Simulation summary

We ran PBEsol on PtSi (#129) and found that its density is 12.94 g/cm³, its mean distance to the nearest neighbour is 2.423 Å, its lattice constant a is 3.403 Å, its lattice constant c is 4.946 Å and its mean distance from the Pt site to its 6 nearest neighbours is 2.511 Å. Experimentally, PtSi (MnP type, Pnma) has a density of 12.394 g/cm³ (X-ray density).
When Ru5Al (P-62m) is calculated with HSE12s, the density of states within about 0.2 eV of the Fermi level is 0.923 states/eV per atom.
When Ir2Co5NiGe4 (#42) is calculated with MGGAC, the magnetic moment is 0.57 μB per atom.
When Ag2InBSe4 (#82) is calculated with HSE06, the volume is 23.6 Å³ per atom.
We ran HSE06 on Cs2RbCdF6 (#12) (remark: doubtful: the cells may differ in a second way, such as a distortion that only some of them made, so their differences needn't come from the stated change; without LO-TO splitting) and found that its highest zone-center phonon is 452 cm⁻¹.
When Sc2GaP (#63) (+1% biaxial (001) strain at constant perpendicular cell length) is calculated with r²SCAN, the density of states within about 0.2 eV of the Fermi level is 0.481 states/eV per atom, the energy relative to the unstrained cell is 2.352 meV/atom and the mean in-plane stress, positive in tension is 1.934 GPa.
We ran mBEEF on LaAuSeTe (#166) and found that its density of states within about 0.2 eV of the Fermi level is 0.029 states/eV per atom.
When Ga3BN3As (P3m1) is calculated with r²SCAN (remark: without LO-TO splitting), the highest zone-center phonon is 888 cm⁻¹.
When K2In2As2O (C2/m) is calculated with PBEsol (remark: doubtful), the static dielectric constant is 15.8.
We ran PBEsol on NiTi (#11) (uniaxial [100] strain of +2%) and found that its lattice constant b is 3.952 Å, its lattice constant c is 4.713 Å, its density is 6.631 g/cm³, its mean distance to the nearest neighbour is 2.499 Å and its mean transverse strain is -0.661 %. As measured, NiTi (P21/m) has a = 2.884, b = 4.11, c = 4.665 Å (10 K, powder neutron diffraction, on the paper's own axes). As measured, unstrained NiTi (martensite, P21/m) has a density of 6.45 g/cm³ (typical value for wire).
We ran PBEsol on Ta2NbSi3C6 (#156) and found that its density of states within about 0.4 eV of the Fermi level is 0.364 states/eV per atom, its shear modulus (Hill average) is 65.57 GPa, its Young's modulus (Hill average) is 178.2 GPa, its elastic constant C11 is 381.7 GPa, its elastic constant C12 is 114.6 GPa and its elastic constant C13 is 129.2 GPa.
When ordered Ga1.5Al1.5BAs4 (#160) is calculated with PET-MAD-S 1.6 (machine-learned potential), the lowest optical phonon at the zone centre (negative if imaginary) is 36.18 cm⁻¹, the mean lattice thermal conductivity at 300 K is 23.59 W/(m K), the lattice thermal conductivity across the c axis at 300 K is 27.89 W/(m K), the lattice thermal conductivity along the c axis at 300 K is 14.99 W/(m K) and the mean lattice thermal conductivity at 300 K with a single isotope of each element is 23.89 W/(m K).